Sr3PSb [Pmm2] was studied in PBEsol, where its cell volume per atom equals 39.9 Å3/atom.

Within GFN1-xTB (tight binding), GeSi5 [P3m1] (+1% biaxial strain in the (0001) plane) is found to have a cell volume per atom of 22.7 Å3/atom.

In experiments on FeNi (P4/mmm), the volume is 11.49 Å³/atom (diffraction). L10 FeNi [P4/mmm, no. 123] was studied in PBEsol, where its cell volume per atom equals 10.8 Å3/atom.

Within PET-OMat-S+D3(BJ) (machine-learned potential), Ag2TaNbO6 [R3] (-2% biaxial strain in the (0001) plane) is found to have a cell volume per atom of 12.1 Å3/atom.

Ni3Co2Si10 [I4/mmm, no. 139] ((001) plane strained biaxially by -4.5%) was studied in GFN1-xTB (tight binding), where its cell volume per atom equals 14.7 Å3/atom.

Measurements on NaBr (Fm-3m) find a volume of 26.64 Å³/atom (diffraction). Within PET-MAD-S 1.6 (machine-learned potential), rock-salt NaBr is found to have a cell volume per atom of 26.3 Å3/atom.

MoSSe [P-3m1, no. 164] was studied in GFN1-xTB (tight binding) (remark: doubtful: it relaxed to a cell whose proportions differ from the given one's by over 8%), where its cell volume per atom equals 19.1 Å3/atom.

Experimentally, unstrained CrP (Pnma) has a volume of 12.47 Å³/atom (diffraction). MnP-type CrP ((001) plane strained biaxially by +1.5%) was studied in LDA, where its cell volume per atom equals 11.7 Å3/atom.

In the lab, TiCu (P4/nmm) at ambient pressure shows a volume of 14.22 Å³/atom (diffraction). Within EAM (force field), gamma-TiCu [P4/nmm] (at 12 GPa) is found to have a cell volume per atom of 13.5 Å3/atom.

Within LDA, PtW3 [Pm-3m, no. 221] is found to have a cell volume per atom of 15.1 Å3/atom.

NiPtCo2Si4 [Pm, no. 6] (pressure: 1.5 GPa) was studied in GFN1-xTB (tight binding) (remark: doubtful: it relaxed to a cell whose proportions differ from the given one's by over 8%), where its cell volume per atom equals 13.3 Å3/atom.

Pd3Co3Mg2C2 [P-4m2, no. 115] was studied in r2SCAN (remark: doubtful: a missing or small moment may come from starting with too little spin, or none), where its cell volume per atom equals 12.3 Å3/atom.

wurtzite GaSb [P63mc] was studied in PET-MAD-S 1.6 (machine-learned potential), where its cell volume per atom equals 28.9 Å3/atom.

InSc2N3 [Immm, no. 71] was studied in PET-OMAD-S+D3(BJ) (machine-learned potential), where its cell volume per atom equals 11.3 Å3/atom.

Experiment gives SiO2 (P3221) a volume of 12.58 Å³/atom (298 K, diffraction). SiO2 [C2] was studied in MACE-MPA-0 (machine-learned potential), where its cell volume per atom equals 17.5 Å3/atom.

Mn2YO4 [C2/c, no. 15] was studied in SevenNet-0 (machine-learned potential) (remark: not the ground state), where its cell volume per atom equals 13.4 Å3/atom.

Measurements on SiC (24-layer polytype, R3m) at ambient pressure find a volume of 10.37 Å³/atom (diffraction). 4H-SiC (pressure: 10 GPa) was studied in PBEsol+D3(BJ), where its cell volume per atom equals 9.8 Å3/atom.

Measurements on unstrained GaP (F-43m) find a volume of 20.24 Å³/atom (diffraction). GaP [R-3m, no. 166] ((0001) plane strained biaxially by +0.75%) was studied in MACE-MPA-0 (machine-learned potential), where its cell volume per atom equals 20.9 Å3/atom.

SnSi2CO8 [C2] was studied in PBEsol, where its cell volume per atom equals 12.0 Å3/atom.

Within PET-OMat-S (machine-learned potential), Hf4Sn2SiGeO16 [Pmmm] (+0.5% uniaxial strain along [010]) is found to have a cell volume per atom of 11.7 Å3/atom.

Within PBEsol, Co8RuPd [P2/m, no. 10] ((010) plane strained biaxially by -3%) is found to have a cell volume per atom of 10.8 Å3/atom.

CoPtSi [F-43m, no. 216] was studied in PBEsol, where its cell volume per atom equals 13.5 Å3/atom.

Within SCAN, Ni2CoRuSi8 [Cmmm, no. 65] (pressure: 12 GPa) is found to have a cell volume per atom of 12.4 Å3/atom.

Within MACE-MPA-0 (machine-learned potential), Pt3Ge [C2/m, no. 12] (pressure: 3 GPa) is found to have a cell volume per atom of 15.3 Å3/atom.